compound	symmetry	case	theory	result	expt.
tetragonal ordered In₀.₂₅Ga₀.₇₅N	P-4m2, No. 115	ε_[100] = +1.5%, uniaxial	HSE06	computed min. direct gap 1.977 eV	In0.25Ga0.75N (alloy, wurtzite, P63mc): band gap = 2.71 eV (film, spectroscopic ellipsometry)
monoclinic Ga₄PN₃	Cm, No. 8	-	r2SCAN	aggregate compressional wave velocity VP 6.936 km s⁻¹; transverse sound velocity vt of the polycrystalline aggregate 3.956 km s⁻¹; Debye characteristic temperature from elastic data 550.7 K	-